Compound, Space group, System, observed, Method, Remark, Result
monoclinic NaCuO2 (sodium copper oxide), No. 12, temperature: 300, -, r2SCAN+U, -, "r2SCAN+U Boltzmann-transport lattice thermal conductivity κ_l along the highest-κ direction at 300 K 39.98 W/(m·K); directionally averaged isotopically pure lattice thermal conductivity κ_lat at 300 K from the Boltzmann transport equation with r²SCAN+U 18.70 W/(m·K); Γ_4ph/Γ_total of heat-carrying phonons at 300 K (r2SCAN+U, BTE) 13.6 %; MFP above which phonons contribute half of κ_L at 300 K from the Boltzmann transport equation with r²SCAN+U 24.7 nm; r2SCAN+U phonon thermal conductivity in the a direction at 300 K from Boltzmann transport theory 6.28 W/(m·K); lattice thermal conductivity along the b axis at 300 K (BTE, r2SCAN+U) 39.98 W/(m·K)"
rhombohedral FeAlF6 (iron aluminum fluoride), No. 148, temperature: 300, -, r2SCAN+U, without scattering by spins, "r2SCAN+U Boltzmann-transport lattice thermal conductivity κ_l along the highest-κ direction at 300 K 11.54 W/(m·K); directionally averaged isotopically pure lattice thermal conductivity κ_lat at 300 K from the Boltzmann transport equation with r²SCAN+U 9.18 W/(m·K); r2SCAN+U phonon thermal conductivity in the a direction at 300 K from Boltzmann transport theory 7.99 W/(m·K); lattice thermal conductivity along the b axis at 300 K (BTE, r2SCAN+U) 7.99 W/(m·K); r²SCAN+U Boltzmann transport lattice thermal conductivity κ_lat along [001] at 300 K 11.54 W/(m·K)"
tetragonal ZnNiO2 (zinc nickel oxide), No. 123, temperature: 300, -, r2SCAN+U, without scattering by spins, "r2SCAN+U Boltzmann-transport lattice thermal conductivity κ_l along the highest-κ direction at 300 K 20.43 W/(m·K); directionally averaged isotopically pure lattice thermal conductivity κ_lat at 300 K from the Boltzmann transport equation with r²SCAN+U 20.19 W/(m·K); r2SCAN+U phonon thermal conductivity in the a direction at 300 K from Boltzmann transport theory 20.43 W/(m·K); lattice thermal conductivity along the b axis at 300 K (BTE, r2SCAN+U) 20.43 W/(m·K); r²SCAN+U Boltzmann transport lattice thermal conductivity κ_lat along [001] at 300 K 18.59 W/(m·K)"
CuHg3O4, C2/c, temperature: 300, -, r2SCAN+U, without scattering by spins, "r2SCAN+U Boltzmann-transport lattice thermal conductivity κ_l along the highest-κ direction at 300 K 2.46 W/(m·K); directionally averaged isotopically pure lattice thermal conductivity κ_lat at 300 K from the Boltzmann transport equation with r²SCAN+U 2.18 W/(m·K); r2SCAN+U phonon thermal conductivity in the a direction at 300 K from Boltzmann transport theory 2.11 W/(m·K); lattice thermal conductivity along the b axis at 300 K (BTE, r2SCAN+U) 2.03 W/(m·K); r²SCAN+U Boltzmann transport lattice thermal conductivity κ_lat along [001] at 300 K 2.33 W/(m·K)"
orthorhombic MoF4 (molybdenum fluoride), No. 43, temperature: 300, -, r2SCAN+U, without scattering by spins, "r2SCAN+U Boltzmann-transport lattice thermal conductivity κ_l along the highest-κ direction at 300 K 2.97 W/(m·K); directionally averaged isotopically pure lattice thermal conductivity κ_lat at 300 K from the Boltzmann transport equation with r²SCAN+U 2.28 W/(m·K); r2SCAN+U phonon thermal conductivity in the a direction at 300 K from Boltzmann transport theory 2.37 W/(m·K); lattice thermal conductivity along the b axis at 300 K (BTE, r2SCAN+U) 2.97 W/(m·K); r²SCAN+U Boltzmann transport lattice thermal conductivity κ_lat along [001] at 300 K 1.47 W/(m·K)"
TmCuO2, R-3m, temperature: 300, -, r2SCAN+U, -, "r2SCAN+U Boltzmann-transport lattice thermal conductivity κ_l along the highest-κ direction at 300 K 26.42 W/(m·K); directionally averaged isotopically pure lattice thermal conductivity κ_lat at 300 K from the Boltzmann transport equation with r²SCAN+U 23.65 W/(m·K); Γ_4ph/Γ_total of heat-carrying phonons at 300 K (r2SCAN+U, BTE) 12.5 %; MFP above which phonons contribute half of κ_L at 300 K from the Boltzmann transport equation with r²SCAN+U 194.9 nm; r2SCAN+U phonon thermal conductivity in the a direction at 300 K from Boltzmann transport theory 21.86 W/(m·K); lattice thermal conductivity along the b axis at 300 K (BTE, r2SCAN+U) 21.86 W/(m·K)"
rhombohedral MoF3 (molybdenum fluoride), No. 155, temperature: 300, -, r2SCAN+U, without scattering by spins, "r2SCAN+U Boltzmann-transport lattice thermal conductivity κ_l along the highest-κ direction at 300 K 7.71 W/(m·K); directionally averaged isotopically pure lattice thermal conductivity κ_lat at 300 K from the Boltzmann transport equation with r²SCAN+U 4.77 W/(m·K); r2SCAN+U phonon thermal conductivity in the a direction at 300 K from Boltzmann transport theory 3.23 W/(m·K); lattice thermal conductivity along the b axis at 300 K (BTE, r2SCAN+U) 3.23 W/(m·K); r²SCAN+U Boltzmann transport lattice thermal conductivity κ_lat along [001] at 300 K 7.71 W/(m·K)"
tetragonal FeO (iron oxide), No. 119, temperature: 300, "FeO (Fm-3m): thermal conductivity 2.3 W/(m K) (polycrystal, 298 K, laser flash); FeO (wustite, Fm-3m): thermal conductivity 10 W/(m K) (296 K)", r2SCAN+U, without scattering by spins, "r2SCAN+U Boltzmann-transport lattice thermal conductivity κ_l along the highest-κ direction at 300 K 8.22 W/(m·K); directionally averaged isotopically pure lattice thermal conductivity κ_lat at 300 K from the Boltzmann transport equation with r²SCAN+U 8.06 W/(m·K); r2SCAN+U phonon thermal conductivity in the a direction at 300 K from Boltzmann transport theory 8.22 W/(m·K); lattice thermal conductivity along the b axis at 300 K (BTE, r2SCAN+U) 8.22 W/(m·K); r²SCAN+U Boltzmann transport lattice thermal conductivity κ_lat along [001] at 300 K 7.66 W/(m·K)"
tetragonal NbVO5 (niobium vanadium oxide), No. 85, temperature: 300, -, r2SCAN+U, -, "r2SCAN+U Boltzmann-transport lattice thermal conductivity κ_l along the highest-κ direction at 300 K 5.47 W/(m·K); directionally averaged isotopically pure lattice thermal conductivity κ_lat at 300 K from the Boltzmann transport equation with r²SCAN+U 4.68 W/(m·K); Γ_4ph/Γ_total of heat-carrying phonons at 300 K (r2SCAN+U, BTE) 12.2 %; MFP above which phonons contribute half of κ_L at 300 K from the Boltzmann transport equation with r²SCAN+U 15.6 nm; r2SCAN+U phonon thermal conductivity in the a direction at 300 K from Boltzmann transport theory 5.47 W/(m·K); lattice thermal conductivity along the b axis at 300 K (BTE, r2SCAN+U) 5.47 W/(m·K)"
monoclinic SrMoO4 (strontium molybdenum oxide), No. 14, temperature: 300, "SrMoO4 (I41/a): thermal conductivity 4.2 W/(m K) (in the basal plane, 300 K)", r2SCAN+U, -, "r2SCAN+U Boltzmann-transport lattice thermal conductivity κ_l along the highest-κ direction at 300 K 1.29 W/(m·K); directionally averaged isotopically pure lattice thermal conductivity κ_lat at 300 K from the Boltzmann transport equation with r²SCAN+U 1.12 W/(m·K); Γ_4ph/Γ_total of heat-carrying phonons at 300 K (r2SCAN+U, BTE) 14.2 %; MFP above which phonons contribute half of κ_L at 300 K from the Boltzmann transport equation with r²SCAN+U 7.0 nm; r2SCAN+U phonon thermal conductivity in the a direction at 300 K from Boltzmann transport theory 0.91 W/(m·K); lattice thermal conductivity along the b axis at 300 K (BTE, r2SCAN+U) 1.17 W/(m·K)"
monoclinic Cu2Ta3NbO11 (copper tantalum niobium oxide), No. 9, temperature: 300, -, r2SCAN+U, -, "r2SCAN+U Boltzmann-transport lattice thermal conductivity κ_l along the highest-κ direction at 300 K 2.03 W/(m·K); directionally averaged isotopically pure lattice thermal conductivity κ_lat at 300 K from the Boltzmann transport equation with r²SCAN+U 1.59 W/(m·K); Γ_4ph/Γ_total of heat-carrying phonons at 300 K (r2SCAN+U, BTE) 24.3 %; MFP above which phonons contribute half of κ_L at 300 K from the Boltzmann transport equation with r²SCAN+U 3.1 nm; r2SCAN+U phonon thermal conductivity in the a direction at 300 K from Boltzmann transport theory 1.34 W/(m·K); lattice thermal conductivity along the b axis at 300 K (BTE, r2SCAN+U) 1.37 W/(m·K)"
zircon LuVO4, -, temperature: 300, "thermal conductivity 7.5 W/(m K) (single crystal, along a, undoped, approximate literature average)", r2SCAN+U, -, "r2SCAN+U Boltzmann-transport lattice thermal conductivity κ_l along the highest-κ direction at 300 K 7.53 W/(m·K); directionally averaged isotopically pure lattice thermal conductivity κ_lat at 300 K from the Boltzmann transport equation with r²SCAN+U 6.82 W/(m·K); Γ_4ph/Γ_total of heat-carrying phonons at 300 K (r2SCAN+U, BTE) 7.0 %; MFP above which phonons contribute half of κ_L at 300 K from the Boltzmann transport equation with r²SCAN+U 27.5 nm; r2SCAN+U phonon thermal conductivity in the a direction at 300 K from Boltzmann transport theory 6.45 W/(m·K); lattice thermal conductivity along the b axis at 300 K (BTE, r2SCAN+U) 6.45 W/(m·K)"
cubic NiO2 (nickel oxide), No. 227, temperature: 300, -, r2SCAN+U, -, "r2SCAN+U Boltzmann-transport lattice thermal conductivity κ_l along the highest-κ direction at 300 K 96.03 W/(m·K); directionally averaged isotopically pure lattice thermal conductivity κ_lat at 300 K from the Boltzmann transport equation with r²SCAN+U 106.68 W/(m·K); Γ_4ph/Γ_total of heat-carrying phonons at 300 K (r2SCAN+U, BTE) 2.0 %; MFP above which phonons contribute half of κ_L at 300 K from the Boltzmann transport equation with r²SCAN+U 199.0 nm; r2SCAN+U phonon thermal conductivity in the a direction at 300 K from Boltzmann transport theory 96.03 W/(m·K); lattice thermal conductivity along the b axis at 300 K (BTE, r2SCAN+U) 96.03 W/(m·K)"
Hf3V4O16, P-1, temperature: 300, -, r2SCAN+U, -, "r2SCAN+U Boltzmann-transport lattice thermal conductivity κ_l along the highest-κ direction at 300 K 2.66 W/(m·K); directionally averaged isotopically pure lattice thermal conductivity κ_lat at 300 K from the Boltzmann transport equation with r²SCAN+U 2.46 W/(m·K); Γ_4ph/Γ_total of heat-carrying phonons at 300 K (r2SCAN+U, BTE) 4.2 %; MFP above which phonons contribute half of κ_L at 300 K from the Boltzmann transport equation with r²SCAN+U 20.7 nm; r2SCAN+U phonon thermal conductivity in the a direction at 300 K from Boltzmann transport theory 2.51 W/(m·K); lattice thermal conductivity along the b axis at 300 K (BTE, r2SCAN+U) 2.28 W/(m·K)"
cubic Ni6PtO8 (nickel platinum oxide), No. 225, temperature: 300, -, r2SCAN+U, without scattering by spins, "r2SCAN+U Boltzmann-transport lattice thermal conductivity κ_l along the highest-κ direction at 300 K 17.36 W/(m·K); directionally averaged isotopically pure lattice thermal conductivity κ_lat at 300 K from the Boltzmann transport equation with r²SCAN+U 17.59 W/(m·K); r2SCAN+U phonon thermal conductivity in the a direction at 300 K from Boltzmann transport theory 17.36 W/(m·K); lattice thermal conductivity along the b axis at 300 K (BTE, r2SCAN+U) 17.36 W/(m·K); r²SCAN+U Boltzmann transport lattice thermal conductivity κ_lat along [001] at 300 K 17.36 W/(m·K)"
calcite-type CrBO3, -, temperature: 300, -, r2SCAN+U, without scattering by spins, "r2SCAN+U Boltzmann-transport lattice thermal conductivity κ_l along the highest-κ direction at 300 K 50.98 W/(m·K); directionally averaged isotopically pure lattice thermal conductivity κ_lat at 300 K from the Boltzmann transport equation with r²SCAN+U 50.56 W/(m·K); r2SCAN+U phonon thermal conductivity in the a direction at 300 K from Boltzmann transport theory 50.98 W/(m·K); lattice thermal conductivity along the b axis at 300 K (BTE, r2SCAN+U) 50.98 W/(m·K); r²SCAN+U Boltzmann transport lattice thermal conductivity κ_lat along [001] at 300 K 46.42 W/(m·K)"
ilmenite-type MgMnO3, -, temperature: 300, -, r2SCAN+U, without scattering by spins, "r2SCAN+U Boltzmann-transport lattice thermal conductivity κ_l along the highest-κ direction at 300 K 24.42 W/(m·K); directionally averaged isotopically pure lattice thermal conductivity κ_lat at 300 K from the Boltzmann transport equation with r²SCAN+U 22.68 W/(m·K); r2SCAN+U phonon thermal conductivity in the a direction at 300 K from Boltzmann transport theory 24.42 W/(m·K); lattice thermal conductivity along the b axis at 300 K (BTE, r2SCAN+U) 24.42 W/(m·K); r²SCAN+U Boltzmann transport lattice thermal conductivity κ_lat along [001] at 300 K 18.26 W/(m·K)"
rutile-type VF2, -, temperature: 300, -, r2SCAN+U, without scattering by spins, "r2SCAN+U Boltzmann-transport lattice thermal conductivity κ_l along the highest-κ direction at 300 K 18.89 W/(m·K); directionally averaged isotopically pure lattice thermal conductivity κ_lat at 300 K from the Boltzmann transport equation with r²SCAN+U 13.79 W/(m·K); r2SCAN+U phonon thermal conductivity in the a direction at 300 K from Boltzmann transport theory 11.23 W/(m·K); lattice thermal conductivity along the b axis at 300 K (BTE, r2SCAN+U) 11.23 W/(m·K); r²SCAN+U Boltzmann transport lattice thermal conductivity κ_lat along [001] at 300 K 18.89 W/(m·K)"
MgCr2O4, Fd-3m, temperature: 300, -, r2SCAN+U, without scattering by spins, "r2SCAN+U Boltzmann-transport lattice thermal conductivity κ_l along the highest-κ direction at 300 K 58.20 W/(m·K); directionally averaged isotopically pure lattice thermal conductivity κ_lat at 300 K from the Boltzmann transport equation with r²SCAN+U 59.66 W/(m·K); r2SCAN+U phonon thermal conductivity in the a direction at 300 K from Boltzmann transport theory 58.20 W/(m·K); lattice thermal conductivity along the b axis at 300 K (BTE, r2SCAN+U) 58.20 W/(m·K); r²SCAN+U Boltzmann transport lattice thermal conductivity κ_lat along [001] at 300 K 58.20 W/(m·K)"
cubic V2SiO4, No. 227, temperature: 300, -, r2SCAN+U, without scattering by spins, "r2SCAN+U Boltzmann-transport lattice thermal conductivity κ_l along the highest-κ direction at 300 K 35.58 W/(m·K); directionally averaged isotopically pure lattice thermal conductivity κ_lat at 300 K from the Boltzmann transport equation with r²SCAN+U 35.64 W/(m·K); r2SCAN+U phonon thermal conductivity in the a direction at 300 K from Boltzmann transport theory 35.58 W/(m·K); lattice thermal conductivity along the b axis at 300 K (BTE, r2SCAN+U) 35.58 W/(m·K); r²SCAN+U Boltzmann transport lattice thermal conductivity κ_lat along [001] at 300 K 35.58 W/(m·K)"
cubic CaCu3O4 (calcium copper oxide), No. 223, "temperature: 300, grain: 50", -, r2SCAN+U, without scattering by spins, "r2SCAN+U Boltzmann-transport lattice thermal conductivity κ_l along the highest-κ direction at 300 K 17.35 W/(m·K); directionally averaged isotopically pure lattice thermal conductivity κ_lat at 300 K from the Boltzmann transport equation with r²SCAN+U 17.83 W/(m·K); r2SCAN+U phonon thermal conductivity in the a direction at 300 K from Boltzmann transport theory 17.35 W/(m·K); lattice thermal conductivity along the b axis at 300 K (BTE, r2SCAN+U) 17.35 W/(m·K); r²SCAN+U Boltzmann transport lattice thermal conductivity κ_lat along [001] at 300 K 17.35 W/(m·K)"
monoclinic RbNiO2 (rubidium nickel oxide), No. 12, temperature: 300, -, r2SCAN+U, without scattering by spins, "r2SCAN+U Boltzmann-transport lattice thermal conductivity κ_l along the highest-κ direction at 300 K 12.35 W/(m·K); directionally averaged isotopically pure lattice thermal conductivity κ_lat at 300 K from the Boltzmann transport equation with r²SCAN+U 5.40 W/(m·K); r2SCAN+U phonon thermal conductivity in the a direction at 300 K from Boltzmann transport theory 2.15 W/(m·K); lattice thermal conductivity along the b axis at 300 K (BTE, r2SCAN+U) 1.30 W/(m·K); r²SCAN+U Boltzmann transport lattice thermal conductivity κ_lat along [001] at 300 K 12.35 W/(m·K)"
monoclinic LuCu6Ta7O22 (lutetium copper tantalum oxide), No. 5, temperature: 300, -, r2SCAN+U, -, "r2SCAN+U Boltzmann-transport lattice thermal conductivity κ_l along the highest-κ direction at 300 K 2.25 W/(m·K); directionally averaged isotopically pure lattice thermal conductivity κ_lat at 300 K from the Boltzmann transport equation with r²SCAN+U 1.99 W/(m·K); Γ_4ph/Γ_total of heat-carrying phonons at 300 K (r2SCAN+U, BTE) 15.3 %; MFP above which phonons contribute half of κ_L at 300 K from the Boltzmann transport equation with r²SCAN+U 3.7 nm; r2SCAN+U phonon thermal conductivity in the a direction at 300 K from Boltzmann transport theory 2.11 W/(m·K); lattice thermal conductivity along the b axis at 300 K (BTE, r2SCAN+U) 2.25 W/(m·K)"
orthorhombic BaCu2O4 (barium copper oxide), No. 69, temperature: 300, -, r2SCAN+U, -, "r2SCAN+U Boltzmann-transport lattice thermal conductivity κ_l along the highest-κ direction at 300 K 31.14 W/(m·K); directionally averaged isotopically pure lattice thermal conductivity κ_lat at 300 K from the Boltzmann transport equation with r²SCAN+U 13.96 W/(m·K); Γ_4ph/Γ_total of heat-carrying phonons at 300 K (r2SCAN+U, BTE) 11.2 %; MFP above which phonons contribute half of κ_L at 300 K from the Boltzmann transport equation with r²SCAN+U 17.7 nm; r2SCAN+U phonon thermal conductivity in the a direction at 300 K from Boltzmann transport theory 5.97 W/(m·K); lattice thermal conductivity along the b axis at 300 K (BTE, r2SCAN+U) 31.14 W/(m·K)"